Calculated properties

DFT-r2SCAN gives monoclinic La<sub>3</sub>Te<sub>4</sub> in #12 a net moment of 0.00 μB per atom.
DFT-PBE predicts that TiFeCo3Al3 in R3m has a net moment of 0.00 μB per atom.
As measured, TcCl4 (Pbca) has a volume of 24.69 Å³/atom (diffraction). r²SCAN+rVV10 gives orthorhombic technetium(IV) chloride (TcCl<sub>4</sub>) in #64 a volume of 22.9 Å³ per atom.
DFT-r2SCAN gives rhombohedral ordered Sn<sub>0.5</sub>Ge<sub>0.5</sub>Se<sub>0.5</sub>S<sub>0.5</sub> in #160 a net moment of 0.00 μB per atom.